Computed values

Nd5CuBi3 (space group P63/mcm) was studied in r2SCAN+rVV10, where its formation energy equals -0.9 eV/atom. Tl$_2$CuPaSe$_4$ (space group P2/m) was studied in r2SCAN+rVV10, where its energy above hull equals 72 meV/atom, its cohesive energy equals 4.14 eV/atom, its density equals 8.10 g/cm³ and its formation energy with spin-orbit coupling equals -0.798 eV/atom. LiNpVO$_6$ (space group P$\bar{1}$) was studied in HSE06 hybrid DFT, where its calculated band gap equals 3.6 eV. In experiments on MnPS3 (C2/m), the ordered moment is 4.43 μB (monoclinic layered, antiferromagnetic, for Mn, neutron powder diffraction). MnPS$_3$ (space group C2/m) was studied in r2SCAN+rVV10, where its largest spin moment within a sphere equals 4.33 μB. Within r2SCAN meta-GGA, Sc$_2$Au$_2$Ga (space group P4/mbm) is found to have an interband ε2 (3 eV) of 13 and an interband ε2 (5 eV) of 5.3. Within r2SCAN meta-GGA, Sc2Mg3Hf2 (space group Cmmm) is found to have a volume of 23 Å³/atom. LiCuPtO$_4$ (space group Imma) was studied in r2SCAN+U, where its states at Fermi level with spin-orbit coupling equals 0.36 per eV per atom. Within r2SCAN meta-GGA, Sc$_2$RuSn (space group P4/mmm) is found to have a quadrupole coupling size (Ru) of 125 MHz, a highest NQR line (Ru) of 37.5 MHz, a field gradient Vzz (Sn) of -13.0 ×10²¹ V/m² and a field gradient's asymmetry (Sn) of 0.00. Within r2SCAN meta-GGA, the 119Sn Mössbauer spectrum of Sr$_2$InSn$_5$ (space group Immm) is found to have a mean isomer shift against CaSnO3 or SnO2 of 2.36 mm/s. MnTaNbO6 (space group P21212) was studied in r2SCAN+U, where its bulk modulus equals 150 GPa. Within r2SCAN shifted to the HSE06 gap, ScCrN$_2$ (space group R$\bar{3}$m) is found to have a refractive index at long wavelengths of 3.14, an electronic permittivity of 9.86, a refractive index at 589 nm of 3.52, a birefringence at long wavelengths of 0.048, a birefringence at 589 nm of 0.110 and an onset of direct absorption at 1 per μm of 2.51 eV. Within r2SCAN+U+rVV10 shifted to the HSE06 gap, FeAuI4 (space group I-4) is found to have a calculated onset above band gap of 0.10 eV, an onset of direct absorption at 10 per μm of 2.01 eV, a direct absorption at 589 nm of 29 per μm and an efficiency of an ideal solar cell 0.5 μm thick by direct absorption of 24.1 %. Within r2SCAN meta-GGA, the 121Sb Mössbauer spectrum of Pt12AgSb3 (space group P4/mmm) is found to have a mean isomer shift against InSb of 0.65 mm/s. Within r2SCAN meta-GGA, tetragonal tungsten bronze Ba$_3$TiTa$_4$O$_{15}$ (space group P4/mbm) is found to have a mean Bader charge (Ba) of 1.63 e, a mean Bader charge (Ti) of 2.38 e, a mean Bader charge (Ta) of 3.04 e and a mean Bader charge (O) of -1.30 e. C$_{22}$H$_{14}$ (space group P2$_1$) was studied in r2SCAN+rVV10, where its electron mass (along b) equals 2.2 m_e, its electron mass (at 8° from the normal to the ab plane) equals 7.3 m_e and its electron mass (at 8° from a) equals 8.4 m_e. La$_3$Mg$_4$Ir$_4$ (space group Immm) was studied in r2SCAN meta-GGA, where its mean Bader charge (La) equals 1.42 e, its mean Bader charge (Mg) equals 1.49 e and its mean Bader charge (Ir) equals -2.56 e. epidote (Ca$_2$FeAl$_2$Si$_3$O$_{12}$(OH)) was studied in r2SCAN+U shifted to the HSE06 gap, where its onset of direct absorption at 1 per μm equals 3.99 eV, its calculated onset above band gap equals 0.25 eV, its onset of direct absorption at 10 per μm equals 4.98 eV, its direct absorption at 589 nm equals 0.00 per μm and its efficiency of an ideal solar cell 0.5 μm thick by direct absorption equals 0.1 %. C$_6$H$_{17}$Cl$_3$GeO$_2$P$_2$ (space group P$\bar{1}$) was studied in r2SCAN+rVV10, where its field gradient Vzz (Ge) equals -10.1 ×10²¹ V/m², its field gradient's asymmetry (Ge) equals 0.19, its quadrupole coupling size (Ge) equals 47.8 MHz and its highest NQR line (Ge) equals 7.95 MHz. Within r2SCAN meta-GGA, Bi$_3$SiO$_7$ (space group P6$_3$) is found to have a magnetisation of 0.076 T and a spin polarisation at Fermi level of -71 %. Within r2SCAN meta-GGA, Sm$_2$O$_2$(CN$_2$) (space group P$\bar{3}$m1) is found to have a hole mass (in the ab plane) of 3.2 m_e and a hole mass (along c) of 2.7 m_e. Ba$_5$Zr$_2$N$_6$ (space group C2/c) was studied in r2SCAN meta-GGA, where its nearest neighbours (Zr–N) equals 2.06 Å and its nearest neighbours (Ba–N) equals 2.60 Å. Hf$_2$Pt$_9$In (space group P4/mmm) was studied in r2SCAN meta-GGA, where its nearest neighbours (Hf–Pt) equals 2.78 Å, its nearest neighbours (Pt–Pt) equals 2.81 Å and its nearest neighbours (Pt–In) equals 2.83 Å. YSc$_2$Zn$_3$ (space group P4/mmm) was studied in r2SCAN meta-GGA, where its nearest neighbours (Sc–Zn) equals 2.88 Å and its nearest neighbours (Y–Zn) equals 3.08 Å. K$_2$ScHCl$_6$ (space group C2/m) was studied in r2SCAN+rVV10, where its electrons per atom (filled shells, K 3p) equals 6.0, its band centre from the valence band top (filled shells, K 3p) equals -11.55 eV, its electrons per atom (filled shells, Sc 3d) equals 1.5, its electrons per atom (filled shells, H 1s) equals 0.5, its band centre from the valence band top (filled shells, H 1s) equals -5.76 eV and its electrons per atom (filled shells, Cl 3p) equals 5.5.